| Crystal | Symmetry | Case | experimental value | Functional | Remark | Result |
|---|---|---|---|---|---|---|
| double perovskite Ba2YNbO6 | - | ε_biax = +1% in the (111) plane | - | rev-vdW-DF2 | doubtful: the result may have an error that comes from the set-up or the analysis | average electron effective mass 0.66 mₑ |
| Mg2SiO4 | P-3m1, no. 164 | - | Mg2SiO4 (Pnma): volume = 10.31 Å³/atom (77 K, diffraction) | PBEsol | - | V/N 10.5 Å^3/atom |
| Pb2SSe | P4/mmm | - | PbS0.5Se0.5 (alloy, Fm-3m): band gap = 0.33 eV (300 K) | PBE | - | calculated minimum vertical band gap 0.358 eV |
| ordered Mg0.25Zn0.75O | Cm, no. 8 | under biaxial strain of -4.5% in the (100) plane, other dimensions fixed | - | PBE | - | mean nearest-neighbor separation 1.933 angstrom; shortest O–X distance (X in the first shell) 1.915 angstrom; first-shell O bond distance (max.) 1.949 angstrom |
| PbZnS2 | P3m1, no. 156 | - | - | LDA | without LO-TO splitting | highest Γ-point phonon frequency 319 cm-1 |
| layered perovskite K2La2Ti3O10 | - | under biaxial strain of +1.6% in the (110) plane, other dimensions fixed | - | PBE | - | directionally averaged hole effective mass (harmonic mean) 1.948 mₑ; strain energy per atom 4.162 meV atom⁻¹; half-trace of the in-plane stress tensor (compression negative) 3.199 GPa |
| Cu2PbO2 | C2/c, no. 15 | sheared by +2.25% between the [100] and [010] axes | - | LDA | doubtful | directionally averaged hole effective mass (harmonic mean) 0.860 mₑ |
| Sc2MgHfO6 | R-3, no. 148 | at a pressure of 3 GPa | - | PBE | doubtful | average electron effective mass 1.38 mₑ |
| Pb2MgBr6 | P-3m1, no. 164 | - | - | WC | - | V/N 30.4 Å^3/atom |
| CaHfMn4Si4 | C2/m | - | - | PBE | - | magnetic moment per atom 0.68 Bohr magnetons per atom |
| GaTe | P63/mmc | on the lattice of GaSe | - | PBE+D4 | - | D(E) averaged from about 0.2 eV below to about 0.2 eV above EF 0.051 states/eV per atom |
| AuGa2 | P-3m1, no. 164 | - | AuGa2 (fluorite, Fm-3m): Debye temperature = 196 K | r²SCAN | - | C33 163.6 GPa; C44 37.16 GPa; Hill-averaged Poisson ratio 0.368; longitudinal wave speed cL in a polycrystal 3.043 km/s; transverse sound velocity vt of the polycrystalline aggregate 1.389 km/s; elastic Debye temperature θD 178.1 K |
| PtSSe | P-1, no. 2 | P-1 configuration, 54% heteroatomic pairs | - | PBE | doubtful: it includes the strain energy of another functional's geometry | formation energy -0.33 eV/atom |
| Ga3As2Sb | I-4m2 | - | - | SevenNet-0 (machine-learned potential) | - | formation energy -0.26 eV/atom |
| BaLuO2I | Cmcm, no. 63 | - | - | PBEsol | - | density 6.552 g/cc; mean nearest-neighbor separation 2.515 angstrom; a 6.050 angstrom; lattice constant b 13.69 angstrom; length of lattice vector c 5.769 angstrom |
| ordered Sc0.75Al0.25N | P4/mmm, no. 123 | -1.2% [110] uniaxial strain | - | PET-OMAD-S+D3(BJ) (machine-learned potential) | - | V/N 10.2 Å^3/atom |
| In2Au2O3S3 | C2, no. 5 | - | - | r²SCAN | - | directionally averaged hole effective mass (harmonic mean) 0.844 mₑ |
| SnSSe | - | two-dimensional crystal, biaxial in-plane strain ε = -1.2% | - | PBEsol | doubtful | ionisation energy 5.85 eV |
| HfTi5N6 | P2/m | - | - | PET-OMat-S (machine-learned potential) | without LO-TO splitting | highest Γ-point phonon frequency 599 cm-1 |
| AlGaNAs | Pm, no. 6 | - | - | PBEsol | - | D(E) averaged from about 0.4 eV below to about 0.4 eV above EF 0.110 states/eV per atom |
| ordered MgGe0.5Si0.5N2 | P21, no. 4 | - | - | PW91 | - | directionally averaged hole effective mass (harmonic mean) 1.620 mₑ |
| MgRuP2 | R3m, no. 160 | at a pressure of 2 GPa | - | PBE | - | a 3.795 angstrom; length of lattice vector c 19.57 angstrom; density 3.823 g/cc; mean nearest-neighbor separation 2.307 angstrom; shortest P–X distance (X in the first shell) 2.234 angstrom; first-shell P bond distance (max.) 2.512 angstrom |
| monoclinic CsHSO4 | - | -0.8% [100] uniaxial strain | - | PBEsol | - | average electron effective mass 0.49 mₑ |
| ordered Si0.5Ge0.5 | P-3m1, no. 164 | ε_biax = +0.8% in the (11-20) plane | Si0.5Ge0.5 (diamond-type random alloy, Fd-3m): highest zone-centre phonon = 490 cm⁻¹ (film, 300 K, Raman scattering) | GFN1-xTB (tight binding) | without LO-TO splitting | highest Γ-point phonon frequency 431 cm-1 |
| W3ReO12 | Cm, no. 8 | at a pressure of 5 GPa | - | r²SCAN | - | calculated band-gap energy 0.00 eV |
| Ni3Ag3GaBi | Pmm2, no. 25 | at a pressure of 10 GPa | - | PBEsol | - | a 4.323 angstrom; lattice constant b 5.535 angstrom; length of lattice vector c 4.774 angstrom; density 11.31 g/cc; mean nearest-neighbor separation 2.596 angstrom; shortest Ag–X distance (X in the first shell) 2.587 angstrom |
| InGa3As2Sb2 | P3m1 | +1.6% biaxial strain in the (0001) plane | - | HSEsol | - | calculated band-gap energy 0.00 eV |
| Sn4GeSi3 | Pmm2 | - | - | LAK | - | calculated minimum vertical band gap 0.180 eV |
| Ga4Al2P3As3 | P3m1, no. 156 | - | - | GFN1-xTB (tight binding) | - | bulk modulus B0 59 GPa |
| Ti8CN3 | P2/m, no. 10 | +4.5% [010] uniaxial strain | - | r²SCAN | - | a 4.917 angstrom; lattice constant b 3.193 angstrom; length of lattice vector c 9.822 angstrom; density 4.706 g/cc; mean nearest-neighbor separation 2.061 angstrom; shortest C–X distance (X in the first shell) 2.085 angstrom |
| Lu2C3 | I-43d | on the lattice of La2C3 | - | r²SCAN | - | D(E) averaged from about 0.4 eV below to about 0.4 eV above EF 0.324 states/eV per atom |
| Pb4GeSeTe4 | R3m, no. 160 | ε_biax = -1.6% in the (0001) plane | - | GFN1-xTB (tight binding) | - | strain energy per atom 3.364 meV atom⁻¹; half-trace of the in-plane stress tensor (compression negative) -1.145 GPa |